Ni5Rh4Cr4 (space group I4/m), (110) surface, 19.4 Å thick film by r2SCAN -> net magnetic moment 0.90 μB per atom
Zn3Ni2Pd, (110)-oriented film, approx. thickness 8 Å, Cu instead of the outermost Ni by HSE06 -> calculated band gap 0.00 eV
zinc-blende GaAs (space group F-43m), Cl substituting for As, 1 in 27 by rVV10 (remark: doubtful) -> substitution energy 0.19 eV
Y4PtAu3 (space group Pmm2), neutral Y vacancy (next to 5 Au and 2 Pt), 32-atom cell by PBEsol -> density of states within about 0.4 eV of the Fermi level 0.648 states/eV per atom
Al3InP2As2 (space group P3m1), point defect V_As^× (next to 4 Al), relative to the pure elements, supercell of 32 atoms by r2SCAN -> formation energy 4.47 eV
Ga2Mg2Ca2Sr (space group R-3m), (11-20) surface, 7.3 Å thick film by HSE06 -> work function 3.21 eV
CsO3Cl (space group R3m), point defect Se_Cl, substituted fraction x = 1/7 by HSE06@PBE -> calculated widest gap near the Fermi level 4.735 eV, calculated gap between filled and empty levels 1.994 eV, net spin moment of the cell 1 μB, largest spin moment on one atom 0.141 μB
AsSeCl (space group C2/m) by rVV10 -> mean electron effective mass 0.30 electron masses
WSc2Ba3O9 (space group P-3m1), point defect H_i^×, relative to the pure elements, supercell of 30 atoms by AM05 (remark: doubtful: it includes the strain energy of another functional's geometry) -> formation energy 1.07 eV
CsCl-type NpAs, (110) surface, 9.7 Å thick film by r2SCAN -> net magnetic moment 1.99 μB per atom
Ge8S3Se4Te (space group Pm), point defect Sn_Ge (site 5 of 8), substituted fraction x = 1/16 by LDA -> calculated widest gap near the Fermi level 0.799 eV, calculated gap between filled and empty levels 0.799 eV
Zn3MgO4 (space group C2/m), (001) surface, 11.1 Å thick film by HSE06 -> ionization potential 6.79 eV
PtCo (space group P4/nmm), (001) surface, 7.2 Å thick film by MS1 (remark: doubtful: it includes the strain energy of another functional's geometry) -> surface energy 1.72 J/m²
NiTeO4 (space group Imma), (110) surface, 4.3 Å thick film by HSE06 (remark: not the ground state) -> electron affinity 4.50 eV
hexagonal Ga2S3 (space group P61) by DD-r²SCANH -> calculated widest gap near the Fermi level 3.494 eV, calculated gap between filled and empty levels 3.494 eV [experiment: Ga2S3 (Cc): band gap 3.2 eV]
CmPd3 (space group Pm-3m) by PBEsol (remark: not the ground state) -> volume 17.1 Å³ per atom
PtFeTi2Sb2 (space group I-42d), (110) surface, 4.3 Å thick film by MACE-MPA-0 (machine-learned potential) -> surface energy 1.35 J/m²
Al2MgBa2As4 (space group P-1), point defect Ag_Mg, substituted fraction x = 1/4 by r2SCAN (remark: doubtful) -> substitution energy 1.84 eV
In7P6Sb (space group Cm) by HISS -> calculated widest gap near the Fermi level 0.426 eV, calculated gap between filled and empty levels 0.426 eV
Co3MoSi3Ge (space group P1) by r2SCAN -> formation energy -0.21 eV per atom
D019 GaFe3, point defect Li_Ga, substituted fraction x = 1/6 by PBEsol -> lattice constant a 5.086 Å, lattice constant c 4.101 Å, mean distance from the doped site to its 12 nearest neighbours 2.541 Å, change in volume per atom -0.520 %
Hf5MnRh4 (space group P4/mmm), (110) surface, 6.8 Å film by r2SCAN (remark: doubtful) -> density of states within about 0.2 eV of the Fermi level 0.556 states/eV per atom, spin polarisation near the Fermi level -16.58 %
PdTl2F5 (space group P4/mmm), neutral F vacancy (1-fold site), 32-atom cell, from the pure elements by PBEsol (remark: doubtful) -> formation energy 2.75 eV
Al2Ge2O7 (space group C2/c) by r2SCAN -> lattice constant a 7.162 Å, lattice constant b 7.741 Å, lattice constant c 9.724 Å, density 4.092 g/cm³, mean distance to the nearest neighbour 1.741 Å, β of the conventional cell 110.4 ° [experiment: a = 7.132, b = 7.741, c = 9.702 Å (diffraction structure refinement, on the paper's own axes)]